We ran LDA on InAl3BP5 in R3m and found that its average volume per atom is 19.2 Å³/atom. We ran MACE-MPA-0 (machine-learned potential) on Re in P6_3/mmc, hexagonal and found that its average volume per atom is 15.2 Å³/atom. We ran WC on Ca1 N1 O2 Ta1 in P4mm, tetragonal and found that its average volume per atom is 13.1 Å³/atom. We ran vdW-DF2 on C28H16N2 in C2/c, monoclinic (at a pressure of 6 GPa) (remark: doubtful: the cell isn't fully relaxed) and found that its average volume per atom is 8.5 Å³/atom. Measurements on C28H16N2 (C2/c) at ambient pressure find a volume of 10.38 Å³/atom (190 K, diffraction).